Computed values

At the r2SCAN level, MgMnSe2 [P-4m2] (at 1.5 GPa) shows a largest local magnetic moment (spin contribution) of 4.239 μ_B. According to PBE, InGaAlAs3 [P3m1] has a Hill shear modulus of 32.72 GPa, a polycrystalline Young's modulus (Hill) of 82.39 GPa, an elastic stiffness constant C11 of 105.3 GPa, an elastic stiffness constant C12 of 36.02 GPa, an elastic stiffness constant C13 of 28.61 GPa and an elastic stiffness constant C33 of 115.5 GPa. At the PBE+U level, Eu4SrSe5 [C2/m] shows a net magnetization of 2.80 μB per atom. According to MACE-MPA-0 (machine-learned potential), ScLuAl2O6 [R3] has a lowest zone-centre optic mode frequency (negative when imaginary) of 161.7 cm-1. At the PBE level, LiSbSe2 [I41/amd] (-0.75% biaxial strain in the (100) plane) shows a strain energy per atom of 0.924 meV/atom and a mean in-plane normal stress in the tension-positive convention of -0.826 GPa. At the PBE0+D3(BJ) level, MgHfTiO5 [Amm2] (-3% biaxial strain in the (100) plane) shows a calculated direct band gap of 5.815 eV. According to HSE06, MoSSe [P-6m2] has a calculated direct band gap of 1.405 eV. At the LDA level, Cu2AlGaSe4 [P-3m1] shows a calculated bandgap energy of 0.24 eV. Measurements on CuAl0.5Ga0.5Se2 (alloy) find a band gap of 2.21 eV (single crystal, 10 K, from A exciton series, wavelength-modulated reflectivity). At the PBE level, ZnSnO3 [R3c] (-2.4% biaxial strain in the (0001) plane) shows a unit-cell parameter a of 5.221 Å, a lattice parameter c of 14.55 Å, a theoretical density of 6.732 g/cm3, a mean nearest-neighbor separation of 2.012 Å, a minimum distance from O to its nearest neighbors of 2.002 Å and a longest O bond length in the first coordination shell of 2.316 Å. As measured, unstrained ZnSnO3 (R3c) has a = 5.262, c = 14.003 Å (powder). At the PBEsol+D3(BJ) level, InBiNF [P3m1] (on the lattice of AuBiNF) shows a DOS within ~0.2 eV of EF of 0.184 states/eV per atom and a mean carrier speed at the Fermi energy of 9.985 10⁵ m/s. According to r2SCAN, InAlP2 [P-4m2] (+1.6% biaxial strain in the (001) plane) has a strain energy per atom of 4.073 meV/atom and a mean in-plane normal stress in the tension-positive convention of 1.747 GPa. According to SCAN, CuAu-ordered GaAlAs2 [P-4m2] (+2% biaxial strain in the (001) plane) has an average volume per atom of 23.3 Å³/atom. According to PBE+D3, CsLaAu4O8 [I-4] (remark: doubtful) has a hole effective mass (harmonic mean over directions) of 4.133 m₀. According to LDA, Si5C3Ge2 [I-4m2] has a DOS within ~0.2 eV of EF of 0.182 states/eV per atom. According to rev-vdW-DF2, SnReSe4 [P3m1] (at 1 GPa) has a relative volume variation of -2.684 %. According to optB88-vdW, ScInN2 [P3m1] has an average volume per atom of 15.3 Å³/atom. According to LDA, simple cubic Sn has an average volume per atom of 26.9 Å³/atom. As measured, Sn (I41/amd) has a volume of 27.06 Å³/atom (298 K, diffraction). According to PBE+U, Sr2GdSbO6 [Fm-3m] has an average volume per atom of 15.2 Å³/atom. At the LDA+U level, Sr2CdWO6 [Imm2] (remark: doubtful) shows a me* of 1.97 m₀. At the PET-OMat-S (machine-learned potential) level, CsCu4As3 [P4/mmm] shows a Hill shear modulus of 17.44 GPa, a polycrystalline Young's modulus (Hill) of 45.25 GPa, an elastic stiffness constant C11 of 72.07 GPa, an elastic stiffness constant C12 of 17.54 GPa, an elastic stiffness constant C13 of 28.18 GPa and an elastic stiffness constant C33 of 46.35 GPa. According to Stillinger-Weber (force field), CdHgS2 [R3m] (+2.4% biaxial strain in the (0001) plane) has an average volume per atom of 25.8 Å³/atom. At the LAK level, SiSn [P3m1] shows a DOS within ~0.2 eV of EF of 0.130 states/eV per atom. According to EAM (force field), CoAgCu2 [R-3m] has a bulk modulus of 124 GPa. According to PBE+D3(BJ), InGaTe2 [P63mc] (remark: without LO-TO splitting) has a highest-frequency Γ mode without LO–TO splitting of 247 cm-1.